{"formula": "ordered Si3.5Ge0.5C3", "sg": "#160", "case": "pressurized to 8 GPa", "xc": "rev-vdW-DF2", "dilatation ΔV/V [%]": -8.229}
{"formula": "Li2SrNb2O7", "sg": "Cmcm", "case": "-1% uniaxial strain along [010]", "lab value": "unstrained Li2SrNb2O7 (Cmcm): volume 11.74 Å³/atom (diffraction)", "xc": "PET-MAD-S 1.6 (machine-learned potential)", "cell volume per atom [Å³ per atom]": 11.7}
{"formula": "Ge3Hf3N8", "sg": "Pm", "xc": "PBEsol", "cell volume per atom [Å³ per atom]": 14.5}
{"formula": "ordered In0.5Sc0.5N", "sg": "#115", "case": "biaxial ε_∥ = -1%, (001) plane", "xc": "PBEsol", "minimum optical phonon frequency ω_min at the Γ point (imaginary modes negative) [1/cm]": 155.3, "average high-frequency dielectric constant": 6.863}
{"formula": "magnesium silicon nitride (MgSiN2)", "sg": "#156", "lab value": "MgSiN2 (Pna21): band gap 5.6 eV (X-ray emission and absorption)", "xc": "GW (G0W0 from PBE)", "theoretical band gap [eV]": 3.02}
{"formula": "half-Heusler FeTaSb", "case": "biaxial ε_∥ = +0.5%, (001) plane", "xc": "PBEsol", "remark": "without LO-TO splitting", "top zone-centre optical mode [1/cm]": 275}
{"formula": "HfMoSe5", "sg": "I4mm", "case": "at 2 GPa", "xc": "PBEsol", "density of states within about 0.2 eV of the Fermi energy [states/eV per atom]": 0.602}
{"formula": "V2Hf2GeSi", "sg": "#99", "xc": "PBE", "E_f [eV per atom]": -0.68}
{"formula": "MgZnO2", "sg": "P3m1", "case": "-2% uniaxial strain along [0001]", "xc": "PBEsol", "lattice constant a [angstrom]": 3.289, "cell parameter along the c axis [angstrom]": 5.027, "calculated density [g/cc]": 4.291, "mean nearest-neighbour distance [angstrom]": 1.972, "minimum first-shell coordination distance d_min of O [angstrom]": 1.964, "longest O–X distance (X = first-shell neighbor) [angstrom]": 1.987}
{"formula": "AlScYN3", "sg": "#12", "xc": "MS2", "remark": "doubtful: it includes the strain energy of another functional's geometry", "E_f [eV per atom]": -1.57}
{"formula": "HgCdSeTe", "sg": "#25", "case": "sheared by +5.4% between the [001] and [010] axes", "xc": "HSE06", "remark": "doubtful: the step to a band edge, which was taken from another method's bands, may not hold here", "theoretical lowest direct bandgap [eV]": 0.225}
{"formula": "Ni6Fe4TbSi2", "sg": "#129", "xc": "PBE", "E_f [eV per atom]": -0.30}
{"formula": "1T-hafnium diselenide", "lab value": "band gap 1.13 eV (CdI2 type, indirect, optical absorption)", "xc": "PBE+D3(BJ)", "theoretical band gap [eV]": 0.24}
{"formula": "NiPdPtFe3", "sg": "#38", "xc": "SevenNet-0 (machine-learned potential)", "remark": "without LO-TO splitting", "top zone-centre optical mode [1/cm]": 263}
{"formula": "TiPtSi2", "sg": "P21/m", "case": "+2.25% biaxial strain in the (001) plane, other dimensions held", "xc": "r2SCAN", "density of states within about 0.2 eV of the Fermi energy [states/eV per atom]": 0.339}
{"formula": "Ni6Pt3Fe2Mn", "sg": "#25", "case": "biaxial ε_∥ = +1.2%, (100) plane", "xc": "MACE-MPA-0 (machine-learned potential)", "strain energy [meV/atom]": 2.888, "mean in-plane stress (negative in compression) [GPa]": 2.979}
{"formula": "ordered Ga0.25Sc0.75N", "sg": "#123", "xc": "PET-OMat-S (machine-learned potential)", "VRH shear modulus G [GPa]": 135.1, "VRH-averaged elastic modulus E [GPa]": 327.6, "C11 [GPa]": 386.3, "C12 [GPa]": 57.16, "C13 [GPa]": 122.4, "C33 [GPa]": 335.2}
{"formula": "SiGe", "sg": "P-3m1", "xc": "GFN1-xTB (tight binding)", "VRH shear modulus G [GPa]": 38.03, "VRH-averaged elastic modulus E [GPa]": 98.16, "C11 [GPa]": 136.8, "C12 [GPa]": 55.97, "C13 [GPa]": 41.13, "C33 [GPa]": 153.0}
{"formula": "MgGeTi2O6", "sg": "R3", "case": "+3% biaxial strain in the (11-20) plane, other dimensions held", "xc": "PBEsol", "mean nearest-neighbour distance [angstrom]": 1.927, "minimum first-shell coordination distance d_min of O [angstrom]": 1.859, "longest O–X distance (X = first-shell neighbor) [angstrom]": 2.520}
{"formula": "AgInTe2", "sg": "#113", "lab value": "AgInTe2 (I-42d): volume 33.02 Å³/atom (diffraction)", "xc": "PET-OMat-S (machine-learned potential)", "cell volume per atom [Å³ per atom]": 29.9}
{"formula": "ordered W0.5Mo0.5Se2", "case": "freestanding sheet", "xc": "HSE06", "remark": "doubtful: the k-points may have missed a band edge, or a crossing of bands", "theoretical lowest direct bandgap [eV]": 0.485}
{"formula": "cobalt ditelluride (CoTe2)", "sg": "#164", "lab value": "CoTe2 (Pnnm): volume 21.60 Å³/atom (diffraction)", "xc": "rev-vdW-DF2", "cell volume per atom [Å³ per atom]": 22.4}
{"formula": "BeCdSeTe", "sg": "#156", "xc": "PBEsol", "E_f [eV per atom]": -0.34}
{"formula": "PbPd2", "sg": "#194", "xc": "PET-MAD-S 1.6 (machine-learned potential)", "cell volume per atom [Å³ per atom]": 19.0}
{"formula": "In2BSb3", "sg": "#44", "xc": "PBEsol", "bulk modulus B [GPa]": 54}
{"formula": "ordered W0.5Mo0.5O3", "sg": "#85", "xc": "PBEsol", "remark": "doubtful: it includes the strain energy of another functional's geometry", "E_f [eV per atom]": -2.07}
{"formula": "Ni6SbTe2", "sg": "I4mm", "case": "-1% biaxial strain in the (110) plane", "xc": "PBEsol", "density of states within about 0.2 eV of the Fermi energy [states/eV per atom]": 0.672}
{"formula": "LiC", "sg": "Fm-3m", "xc": "PBE", "density of states within about 0.2 eV of the Fermi energy [states/eV per atom]": 0.565, "mean carrier speed at the Fermi energy [10⁵ m/s]": 5.459}
{"formula": "GeSiCSn", "sg": "P3m1", "xc": "MACE-MPA-0 (machine-learned potential)", "E_f [eV per atom]": 0.12}
{"formula": "In2Sc4YN7", "sg": "#8", "case": "uniaxial strain ∥ [010]: +3.6%, transverse dimensions constant", "xc": "PBEsol", "theoretical lowest direct bandgap [eV]": 0.874}
{"formula": "ZnSnO2", "sg": "#99", "xc": "PBE+D3(BJ)", "lattice constant a [angstrom]": 3.912, "cell parameter along the c axis [angstrom]": 16.69, "calculated density [g/cc]": 5.620, "mean nearest-neighbour distance [angstrom]": 2.105, "minimum first-shell coordination distance d_min of Zn [angstrom]": 1.991, "longest Zn–X distance (X = first-shell neighbor) [angstrom]": 2.031}
{"formula": "SnTiBa2O6", "sg": "#123", "case": "-2.4% [001] uniaxial strain", "xc": "rigid-ion Morse (force field)", "strain energy [meV/atom]": 4.613, "tension-positive uniaxial stress [GPa]": -4.709}